Calculated properties

vacancy-ordered double perovskite Cs2PdI6, neutral Cs vacancy, 36 atoms per supercell; PBEsol (remark: doubtful: the moment doesn't fit the electron count, so bands are partly filled on this k-mesh); total spin magnetic moment of the cell 0.862 Bohr magnetons; largest on-site spin moment 0.028 Bohr magnetons
NiZnGa4 (space group C2/m); PET-OMat-S (machine-learned potential); G_H 24.16 GPa; Young's modulus (Voigt–Reuss–Hill average) 65.06 GPa; Poisson's ratio (Hill) 0.347; isotropic aggregate V_P 3.968 km s⁻¹; transverse elastic wave velocity in the polycrystal 1.923 km s⁻¹; Debye temperature derived from elastic moduli 249.9 K
NbWS4 (space group P-6m2), Se substituting for S (next to 3 Nb), 1 in 16; PBE+D3(BJ); DOS within ~0.4 eV of E_F 0.360 states/eV per atom
Ta4CoNi (space group I422); PBE; density ρ 14.89 g/cm^3; mean nearest-neighbor separation 2.572 Å; average nearest-neighbor distance around Co (CN = 10) 2.594 Å; average nearest-neighbor distance around Ni (CN = 10) 2.594 Å
α-quartz silicon(IV) oxide, (0001) face, slab thickness = 9.2 Å; r2SCAN; electron affinity (EA) 4.68 eV; vs experimental value: SiO2 (amorphous): electron affinity = 0.9 eV (300 K, approximate)
Sn2GeTeSe5, 2D sheet; MACE-MPA-0 (machine-learned potential); ΔE_mix vs. isostructural 2D Sn2GeSe6 and 2D Sn2GeTe6 5.132 meV per atom
TaMoS4 (space group Cm), 2D sheet, 1 ML; optB88-vdW; DOS within ~0.2 eV of E_F 0.433 states/eV per atom
AlBNSb (space group P3m1); r2SCAN; enthalpy of formation -0.26 eV/atom
BeS2 (space group Cccm), Lu substitutional on Be, 25% Lu-doped, under +4.5% (001) epitaxial strain; PBEsol; calculated max. energy gap near E_F 0.784 eV; calculated energy separation between the highest filled and lowest empty states 0.000 eV
MgSiO3 (space group R3c); GW (G₀W₀@PBEsol); calculated bandgap energy 8.20 eV; vs experimental value: MgSiO3 (enstatite, Pbca): band gap = 8.8 eV (300 K, normal-incidence specular reflectance)
Zn6S5Se (space group P3m1), Al substitutional on Zn (site 4 of 6), 1 of 18 replaced; PBE+D3(BJ); calculated max. energy gap near E_F 1.295 eV; calculated energy separation between the highest filled and lowest empty states 0.000 eV
manganese disulphide (MnS2) (space group Fd-3m), (001) face, slab thickness = 9.3 Å; PBEsol; surface energy 0.59 J m⁻²
Ag3PS4 (space group Pmn21), (100) surface, 7.5 Å film; PBE; electron affinity (EA) 3.70 eV
calcium ruthenium trioxide (CaRuO3) (space group Pnma), (100) face, slab thickness = 11.1 Å; r2SCAN (remark: doubtful: it includes the strain energy of another functional's geometry); surface energy 1.47 J m⁻²
β-trigermanium tetranitride, (0001) face, slab thickness = 6.2 Å; PBEsol; valence band maximum below the vacuum level 6.27 eV
Ga5P2As3 (space group Cm), (010) surface, 7.9 Å film; PBEsol; mean nearest-neighbor separation 2.374 Å; height difference between the highest and lowest nuclei in the film 6.532 Å; separation of the closest pair of atoms 2.325 Å
barium lead oxide (BaPbO3) (space group Imma), neutral Pb vacancy, supercell size: 30 atoms, reference: pure elements; PBEsol; energy of formation 8.12 eV
Sb6STe8 (space group C2/m), 2D sheet, 2-layer slab; PBE+D3(BJ); valence band maximum below the vacuum level 4.75 eV
orthorhombic strontium difluoride; PBEsol; volume per atom 14.5 Å³/atom; vs experimental value: SrF2 (Fm-3m): volume = 15.54 Å³/atom (diffraction)
MnPd2 (space group Pnma), neutral antisite Mn on the Pd sublattice (site 1 of 2), 24-atom supercell, Mn-rich conditions; PET-OMat-S (machine-learned potential); energy of formation 0.50 eV
ordered Mg0.6Zn0.4O (space group I4/mmm), neutral Zn vacancy, 50 atoms per supercell; r2SCAN; mean outward NN displacement Δr around the defect 0.144 Å; largest host-atom relaxation distance 0.172 Å
NbWB4 (space group P-6m2); PBEsol; DOS within ~0.4 eV of E_F 0.247 states/eV per atom
MgNiO2 (space group R-3m), neutral H interstitial, 28-atom cell; PBEsol; total spin magnetic moment of the cell 13 Bohr magnetons; largest on-site spin moment 1.522 Bohr magnetons
carborundum (SiC) (space group I4/mmm), neutral C vacancy, 32-atom supercell at +2% (001) epitaxial strain; PBE; DOS within ~0.4 eV of E_F 0.111 states/eV per atom
Sn2AsI (space group R-3m), (11-20) surface, 4.2 Å film; LDA; valence band maximum below the vacuum level 4.63 eV
NaIn (space group Pm-3m), (110) face, slab thickness = 8.0 Å; PBE; electron work function 3.24 eV
InAl3As4 (space group Cm), (010) surface, 6.1 Å film; LDA; calculated bandgap energy 0.33 eV
Mo3Co3Ge2Si2 (space group Pm); r2SCAN; average distance from Ge to the nearest atom 2.250 Å
alpha-SnSe (space group Pnma), sheet, 1 layer; HSE06; valence band maximum below the vacuum level 4.73 eV; vs experimental value: SnSe (orthorhombic (GeS-type, Pnma)): ionisation energy = 4.92 eV ((100) face, XPS secondary cut-off)
NiB (space group Cmcm), neutral Ni vacancy, 24-atom cell, B-rich; r2SCAN; energy of formation 1.20 eV
NaSn2 (space group Fmmm); PBEsol; volume per atom 26.9 Å³/atom; vs experimental value: NaSn2 (C2/m): volume = 28.91 Å³/atom (150 K, diffraction)
GaAlInB5N8 (space group Pm); PET-OMAD-S (machine-learned potential); G_H 106.7 GPa; Young's modulus (Voigt–Reuss–Hill average) 277.6 GPa; highest phonon frequency at q = 0 for the cell used in the calculation 1204 cm^-1; Poisson's ratio (Hill) 0.300; isotropic aggregate V_P 8.860 km s⁻¹; transverse elastic wave velocity in the polycrystal 4.732 km s⁻¹